* NaZnSb (sodium zinc antimonide) [P63/mmc, hexagonal]: r2SCAN (remark: doubtful) lattice thermal conductivity along the c axis at 300 K 0.430 W/(m K); vs observed: NaZnSb (P4/nmm): thermal conductivity 1.5 W/(m K) (polycrystal, 100% dense, 295 K, less the electrons' part, total less Wiedemann-Franz part)
* La2PbSnO6 [R-3, rhombohedral]: PBEsol (remark: doubtful) lattice thermal conductivity along the c axis at 300 K 1.933 W/(m K)
* wurtzite gallium monophosphide [P63mc, hexagonal]: r2SCAN (remark: doubtful: two programs disagree under PBEsol) lattice thermal conductivity along the c axis at 300 K 112.7 W/(m K); vs observed: GaP (F-43m): thermal conductivity 0.77 W/(cm K) (300 K, n-type)
* β-gallium monosulfide, started as P63/mmc: rev-vdW-DF2 (remark: doubtful: two programs disagree under rev-vdW-DF2) lattice thermal conductivity along the c axis at 300 K 1.840 W/(m K); vs observed: thermal conductivity 10 W/(m K) (single crystal, in the basal plane, 295 K, steady-state heat flow)
* 3R-tungsten(IV) sulfide [R3m, rhombohedral]: rev-vdW-DF2 (remark: doubtful: two programs disagree under rev-vdW-DF2) lattice thermal conductivity along the c axis at 300 K 3.269 W/(m K); vs observed: WS2 (P63/mmc): thermal conductivity 1.7 W/(m K) (along c, 295 K)
* 2H-YCuO2 [P63/mmc, hexagonal]: r2SCAN (remark: doubtful) lattice thermal conductivity along the c axis at 300 K 25.91 W/(m K)
* Ga4Al2BAs7 [R3m, rhombohedral]: r2SCAN (remark: doubtful) lattice thermal conductivity along the c axis at 300 K 15.07 W/(m K)
* InAl4P5 [R3m, rhombohedral]: r2SCAN (remark: doubtful) lattice thermal conductivity along the c axis at 300 K 15.06 W/(m K)
* Mg3Zn4Te7 [R3m]: r2SCAN (remark: doubtful) lattice thermal conductivity along the c axis at 300 K 8.471 W/(m K)
* RbNaLi2Te2 [P4mm, tetragonal]: PBEsol (remark: doubtful) lattice thermal conductivity along the c axis at 300 K 0.536 W/(m K)
* MoN2 (molybdenum dinitride) [P-6m2, hexagonal]: PBEsol (remark: doubtful: two programs disagree under PBEsol) lattice thermal conductivity along the c axis at 300 K 175.3 W/(m K)
* BaZnAsF [P4/nmm, tetragonal]: PBEsol (remark: doubtful) lattice thermal conductivity along the c axis at 300 K 3.555 W/(m K)
* Mg2SCl2 [R-3m, rhombohedral]: r2SCAN+D3(BJ) (remark: doubtful) lattice thermal conductivity along the c axis at 300 K 1.138 W/(m K)
* Ti2Si3C5 [R3m]: r2SCAN (remark: doubtful) lattice thermal conductivity along the c axis at 300 K 31.57 W/(m K)
* PdO2 (palladium(IV) oxide) [P-3m1, trigonal]: rev-vdW-DF2 (remark: doubtful: two programs disagree under rev-vdW-DF2) lattice thermal conductivity along the c axis at 300 K 4.690 W/(m K)
* CdAl4P4Se [R3m, rhombohedral]: r2SCAN (remark: doubtful) lattice thermal conductivity along the c axis at 300 K 5.055 W/(m K)